Crystal & Symmetry & System & expt. & Method & Remark & Result \\
\hline
AlGa$_{3}$P$_{2}$Sb$_{2}$ & Pm, monoclinic & - & - & r2SCAN & - & crystal density 4.631 g/cm^3; nearest-neighbor distance averaged over all atoms 2.435 Å; a-axis lattice constant 6.704 Å; lattice parameter b 4.085 Å; unit-cell parameter c 7.093 Å; ∠(a, c) of the conventional cell 90.14 ° \\
W$_{2}$MoSe$_{4}$Te$_{2}$ & Cm, monoclinic & - & - & rev-vdW-DF2 & - & calculated bandgap 0.8 eV \\
(001) gamma-manganese dioxide surface & C2/m, monoclinic & 15.0 Å film & bulk MnO2 (β): band gap 0.26 eV (thermal gap from intrinsic conduction, intrinsic conductivity vs temperature) & HISS & not the ground state & calculated bandgap 2.4 eV \\
YGeS & P4/nmm, tetragonal & - & - & r²SCAN+D3(BJ) & - & atomic volume 21 A^3/atom \\
BiSb$_{3}$Se$_{4}$Te$_{2}$ & P1, triclinic & P$_\text{Sb}$ center (site 2 of 3), 1 in 9 & - & HSE06+D3(BJ) & - & calculated largest spacing between adjacent energy levels near the Fermi level 0.777 eV; calculated electronic gap between occupied and empty levels 0.777 eV \\
eta-Nb$_{3}$Cr$_{3}$C & - & - & - & HSE06 & - & E$_{form}$ 0.2 eV per atom \\
(11-20) TlCrOsO$_{6}$ surface & P312, trigonal & 7.6 Å film & - & r2SCAN & doubtful: it includes the strain energy of another functional's geometry & γ$_{surf}$ 0.1 J/m² \\
(110)-oriented Cs2ThH2S4 surface & P-1 & film 9.8 angstroms in thickness & - & HSE12s & - & ionization energy 5.3 eV \\
Ta4Nb & I4/m & neutral Ta vacancy, 25-atom cell, Nb-rich & - & PBEsol & - & E$_{form}$ 3.3 eV \\
CuBi$_{3}$O$_{6}$ & P2/m, monoclinic & - & - & MACE-MPA-0+D3(BJ) (machine-learned potential) & - & E$_{form}$ -1.3 eV per atom \\
Hf$_{3}$TiMo$_{4}$N$_{4}$ & I4mm, tetragonal & - & - & r2SCAN & - & crystal density 11.03 g/cm^3; nearest-neighbor distance averaged over all atoms 2.189 Å; a-axis lattice constant 4.465 Å; unit-cell parameter c 15.46 Å; average nearest-neighbor distance around Hf (CN = 5) 2.235 Å; average nearest-neighbor distance around Ti (CN = 5) 2.225 Å \\
CaPdAgSi2 & I-4m2 & (100) surface, 6.3 Å film & - & LDA & - & vacuum work function 4.1 eV \\
NiO (nickel oxide) & R-3m, rhombohedral & - & band gap 3.5 eV (4 K, optical reflectivity), ordered moment 2 μB (rhombohedral, for Ni, neutron diffraction) & HSE06 & - & calculated largest spacing between adjacent energy levels near the Fermi level 4.508 eV; calculated electronic gap between occupied and empty levels 4.508 eV; max. atomic spin moment m$_{s}$ 1.700 Bohr magnetons \\
ZnNiGaO$_{4}$ & Imma, orthorhombic & Hg$_\text{Zn}$ center, 1 in 4 & - & PBEsol & - & DOS within ~0.4 eV of E$_{F}$ 0.275 states/eV per atom; spin polarisation near the Fermi level 75.11 %; net μ$_{spin}$ per cell 3.946 Bohr magnetons; max. atomic spin moment m$_{s}$ 0.819 Bohr magnetons \\
CaBi$_{2}$TiO$_{6}$ & R3, rhombohedral & Zn$_\text{Bi}$ center (3-fold site), 1 in 6 & - & r2SCAN & - & net μ$_{spin}$ per cell 1 Bohr magnetons; max. atomic spin moment m$_{s}$ 0.207 Bohr magnetons \\
(100) In$_{4}$Sn surface & P4/nbm, tetragonal & 12.9 Å film & - & LDA & - & calculated bandgap 0.0 eV \\
La$_{3}$PtCu & C2/m, monoclinic & - & - & HSEsol & - & DOS within ~0.2 eV of E$_{F}$ 0.758 states/eV per atom \\
PdAuCu$_{2}$Sn$_{2}$ & Imma, orthorhombic & - & - & LDA & doubtful: it includes the strain energy of another functional's geometry & ΔE$_{mix}$ vs. P4/nmm PdCuSn and P4/nmm AuCuSn 3.230 meV per atom \\
CoTeO3 & Pnma & - & - & PBE0 & not the ground state & calculated bandgap 4.5 eV \\
Mg$_{3}$Pd$_{2}$Ag$_{3}$ & P-62m, hexagonal & - & - & PBEsol & - & bulk modulus B 90 GPa \\
SrCaNi$_{4}$Sn$_{2}$ & P-6m2, hexagonal & Ga$_\text{Sn}$ center, 1 in 8 & - & HSE06 & - & DOS within ~0.4 eV of E$_{F}$ 0.468 states/eV per atom \\
(110) Ta$_{3}$TiVC$_{5}$ surface & I4mm, tetragonal & 8.7 Å film & - & HSE06 & - & vacuum work function 3.6 eV \\
Ga2SiS & I-42d & - & - & PBEsol & - & modulus of rigidity (Hill average) 37.01 GPa; aggregate Young's modulus Y (VRH) 93.72 GPa; elastic stiffness constant C$_{11}$ 98.48 GPa; elastic stiffness constant C$_{12}$ 54.00 GPa; elastic stiffness constant C$_{13}$ 48.29 GPa \\
GdAl$_{2}$Si$_{2}$ & P-3m1, trigonal & - & - & r2SCAN & - & DOS within ~0.2 eV of E$_{F}$ 0.320 states/eV per atom; spin polarisation near the Fermi level 10.80 %; max. atomic spin moment m$_{s}$ 6.841 Bohr magnetons \\
(110) NbRhCoGa surface & F-43m, cubic & 4.3 Å film & - & PBEsol+DMFT & - & largest long-lived d-shell local moment in the paramagnetic state 0.209 Bohr magnetons; largest equal-time local magnetic moment of any d shell 1.734 Bohr magnetons; quasiparticle mass renormalisation 1.234 \\
Au$_{7}$Cu$_{2}$ & P-62m, hexagonal & - & - & r2SCAN & - & E$_{form}$ 0.0 eV per atom \\
Ba$_{2}$SrTi$_{3}$O$_{9}$ & Cmm2, orthorhombic & neutral V$_\text{O}$ center (site 2 of 4), 30-atom cell & - & DD-RSH-CAM & doubtful: the moment doesn't fit the electron count, so bands are partly filled on this k-mesh & calculated largest spacing between adjacent energy levels near the Fermi level 2.879 eV; calculated electronic gap between occupied and empty levels 0.000 eV; net μ$_{spin}$ per cell 1.25 Bohr magnetons; max. atomic spin moment m$_{s}$ 0.155 Bohr magnetons \\
K$_{2}$MgH$_{4}$Cr$_{2}$O$_{10}$ & P-1, triclinic & As$_\text{O}$ center (site 3 of 5), 1 in 20 & - & PBEsol+DMFT & - & largest long-lived d-shell local moment in the paramagnetic state 0.485 Bohr magnetons; largest equal-time local magnetic moment of any d shell 1.773 Bohr magnetons \\
(100) GeSi$_{2}$ surface & I4$_{1}$/amd, tetragonal & 7.8 Å film, hydrogen-capped & - & r2SCAN & - & ionization energy 4.8 eV \\
Cr$_{2}$Fe$_{5}$ & I4/mmm, tetragonal & - & - & PET-OMat-S (machine-learned potential) & - & atomic volume 11 A^3/atom \\
SrAg$_{2}$Te$_{2}$ & I4/mmm, tetragonal & neutral Ag$_\text{Sr}$ center, 25-atom cell & - & HSE06 & - & calculated largest spacing between adjacent energy levels near the Fermi level 0.694 eV; calculated electronic gap between occupied and empty levels 0.000 eV \\
BaSrCu$_{2}$S$_{2}$F$_{2}$ & P4mm, tetragonal & neutral V$_\text{Cu}$ center, 32-atom cell, from the pure elements & - & PBEsol & - & E$_{form}$ 0.3 eV \\